Formula; Space group; Case; observed; Functional; Remark; Result
MgO; -; (001) surface, 10.5 Å film; bulk MgO (rock-salt, Fm-3m): band gap = 7.8 eV (approximate); rSCAN; -; computed smallest direct gap 4.268 eV
B1 AgCl; -; (001) surface, 8.2 Å film; AgCl (Fm-3m): ionisation energy = 6 eV (photoemission threshold); GGA-PBEsol; -; ionization potential (IP) 5.39 eV
Al4As5Ga; R3m, no. 160; (11-20) surface, 4.1 Å film; -; LDA; doubtful: it includes the strain energy of another functional's geometry; surface formation energy 0.73 J m-2
Bi3SbS3Te3; Cm; -; -; PET-MAD-S 1.6+D3(BJ) (machine-learned potential); -; V/N 30.1 A^3/atom
Co3NiO6; R3; -; -; GGA-PBEsol; doubtful: it includes the strain energy of another functional's geometry; Ni2O3–Co2O3 mixing energy (R-3c endmembers as reference) 5.225 meV per atom
AlCu2InO4; C2/m, no. 12; (010) surface, 4.6 Å film; -; GGA-PBEsol; -; "mean NN distance 1.843 Å; slab thickness between the outermost nuclei 3.253 Å; shortest interatomic contact 1.759 Å"
O8Si3Ti; C2/m, no. 12; neutral hydrogen at an interstitial site, 36-atom cell; -; r²SCAN; -; "total magnetization of the cell 1 μ_B; maximum site-projected spin moment 0.380 μ_B"
SiO2; Cc; (010) surface, 8.8 Å film; bulk SiO2 (P42/mnm): optical gap = 8.75 eV (single crystal, 290 K, optical absorption threshold); HSE06@PBE; -; computed smallest direct gap 3.505 eV
Ti4CrMoN6; C2/m; -; -; LDA; -; magnetization M 0.18 Bohr magnetons per atom
HfO8Ti2Zr; Pm, no. 6; neutral vacancy on the oxygen sublattice (site 1 of 8), 24-atom cell, from the pure elements; -; GGA-PBEsol; -; energy of formation 5.01 eV
O6Sr2TaTi; P4/mmm, no. 123; neutral vacancy on the strontium sublattice, 30-atom cell, from the pure elements; -; PET-OMAD-S (machine-learned potential); -; energy of formation 2.68 eV
Se2Sn; I4_1/amd, no. 141; aluminum-on-tin substitution, 1 in 8; -; SCAN; doubtful: it includes the strain energy of another functional's geometry; energy of substitution -0.57 eV
S3Sb4Te3; Cm, no. 8; -; -; PET-OMat-S+D3(BJ) (machine-learned potential); -; K0 29 GPa
wurtzite CSi; -; -; band gap = 3.2 eV (2H); HSE06@PBE; -; "computed largest gap near EF 3.226 eV; computed HOMO-LUMO gap 3.226 eV"
C3Nb2Ta; I4/mmm, no. 139; -; -; GGA-PBE; -; V/N 11.3 A^3/atom
MoSTe; Cm, no. 8; two-dimensional crystal, 1 layer; -; PBE+D3(BJ); -; formation enthalpy -0.51 eV/atom
Ge3La3Sc; P-6m2, no. 187; (11-20) surface, 7.0 Å film; -; vdW-DF2; -; electronic DOS in a window of about ±0.2 eV centered on the Fermi energy 0.803 states/eV per atom
antifluorite ORb2; -; -; -; GGA-PBE; -; computed energy gap 1.57 eV
AlAs4GaIn2; P-42m, no. 111; -; -; GGA-PBEsol; -; "maximum zone-centre vibrational frequency of the computational cell 336.5 1/cm; In3GaAs4–Al3GaAs4 mixing energy (P-43m endmembers as reference) 6.698 meV per atom"
CdHgSe2; P3m1, no. 156; (11-20) surface, 8.7 Å film; -; GGA-PBEsol; -; "mean NN distance 2.592 Å; slab thickness between the outermost nuclei 6.890 Å; shortest interatomic contact 2.565 Å"
SSeZn2; P-4m2, no. 115; neutral vacancy on the selenium sublattice, under +2% of biaxial strain in the (001) plane, 32-atom cell, from the pure elements; -; GGA-PBEsol; -; energy of formation 3.61 eV
FeMnNiPd; P4mm, no. 99; (110) surface, 3.8 Å film; -; GGA-PBEsol; -; surface formation energy 2.10 J m-2
C4Hf3Ti; P4/mmm, no. 123; -; -; GGA-PBEsol; -; "C33 541.2 GPa; C44 171.2 GPa"
Be4PdZn; F-43m; -; -; LDA; -; electronic DOS in a window of about ±0.4 eV centered on the Fermi energy 0.169 states/eV per atom
SnHfO3; R-3; sheet, 1 layer; -; rev-vdW-DF2; -; E_vac − E_CBM 2.12 eV
CaNi2Si2; I4/mmm, no. 139; (100) surface, 5.9 Å film; -; GGA-PBEsol; -; "mean NN distance 2.376 Å; slab thickness between the outermost nuclei 4.112 Å; shortest interatomic contact 2.189 Å"
AgHf4In; C2/m, no. 12; (100) surface, 17.5 Å film; -; rSCAN; -; electronic DOS in a window of about ±0.2 eV centered on the Fermi energy 0.982 states/eV per atom
CaLiP; P-62m, no. 189; (10-10) surface, 18.0 Å film; -; LDA; doubtful: it includes the strain energy of another functional's geometry; surface formation energy 1.15 J m-2
AuC2CoSe2; Pc, no. 7; -; -; HSE06; -; computed energy gap 0.00 eV
3R-S2W; -; two-dimensional crystal, 4 layers; -; PBE+D3(BJ); doubtful; E_vac − E_CBM 3.86 eV
HfO8Si2Sn; Cmm2, no. 35; -; -; HSE06@PBE; -; "computed largest gap near EF 4.287 eV; computed HOMO-LUMO gap 4.287 eV"
AsGa6P2Sb3; P31m, no. 157; (10-10) surface, 12.5 Å film; -; GGA-PBE; -; "mean NN distance 2.462 Å; slab thickness between the outermost nuclei 11.47 Å; shortest interatomic contact 2.329 Å"